VTiPb$_2$S$_6$ (Pmm2, no. 25), (001) biaxial strain, ε = +0.8%
functional: DFT-HSE06
maximum local spin moment: 0.984 Bohr magnetons

Nb$_3$ZrO$_8$ (C222, no. 21)
functional: DFT-PBEsol
ρ: 5.620 g cm⁻³
average nearest-neighbor distance: 2.011 Å
lattice constant a: 5.715 Å
lattice constant b: 9.003 Å
cell length c: 5.719 Å
mean distance between the niobium site and the 6 closest atoms: 2.050 Å

CrTiK$_6$O$_7$ (Pc, no. 7)
functional: DFT-r2SCAN
net magnetization: 0.13 μB/atom

Cu$_2$CN$_2$ (I4/mmm, no. 139), (100) biaxial strain, ε = -2.25%
functional: DFT-PBEsol
energy difference ΔE with respect to the unstrained lattice: 7.058 meV atom⁻¹
half-trace of the in-plane stress tensor (compression negative): -4.069 GPa

Bi$_7$Sb (R3m, no. 160), -2% uniaxial strain parallel to [0001]
functional: DFT-PBE
V/N: 36.0 Å^3/atom

Nb$_6$AsP$_5$ (Imm2, no. 44), +0.8% uniaxial strain parallel to [010]
functional: MACE-MPA-0 (machine-learned potential)
energy difference ΔE with respect to the unstrained lattice: 0.846 meV atom⁻¹
uniaxial stress σ (positive in tension): 2.135 GPa

Pd3P (Pnma), +1.6% uniaxial strain along [010]
functional: DFT-PBEsol
V/N: 14.3 Å^3/atom
expt.: unstrained Pd3P (Pnma): volume 14.35 Å³/atom (diffraction)

B2 NiAl (Pm-3m), on the lattice of IrAl
functional: DFT-PBE
bulk modulus: 87 GPa
expt.: unstrained NiAl (Pm-3m): bulk modulus 158 GPa

Sn3Ge3As8 (R3), -2% uniaxial strain along [0001]
functional: DFT-r2SCAN
energy difference ΔE with respect to the unstrained lattice: 2.894 meV atom⁻¹
uniaxial stress σ (positive in tension): -1.816 GPa

LiInHf2O6 (Pmm2)
functional: DFT-PBEsol
average electron effective mass: 0.54 m0

ZrGeSi$_2$O$_8$ (C2/m, no. 12), pressurized to 2 GPa
functional: PET-OMat-S (machine-learned potential)
V/N: 9.6 Å^3/atom

ZnLi$_6$O$_4$ (P4$_2$/nmc, no. 137)
functional: MACE-MPA-0 (machine-learned potential)
V/N: 9.3 Å^3/atom

ordered GaTe$_{0.25}$Se$_{0.75}$ (P3m1, no. 156), -2.4% uniaxial strain parallel to [11$\bar{2}$0]
functional: SevenNet-l3i5+D3(BJ) (machine-learned potential)
V/N: 26.0 Å^3/atom

FeCo (P$\bar{6}$m2, no. 187), (0001) biaxial strain, ε = -1%
functional: DFT-PBE
lowest zone-center optical phonon frequency (negative if imaginary): 40.96 cm-1

Pb5Ge11 (P3m1), +1% biaxial strain in the (0001) plane
functional: DFT-r2SCAN
out-of-plane strain ε$_⊥$ for the (0001) orientation: -0.437 %

KCoF3 (P4/mmm)
functional: DFT (LDA)
remark: doubtful
DOS near E$_F$ (about ±0.4 eV): 0.688 states/eV per atom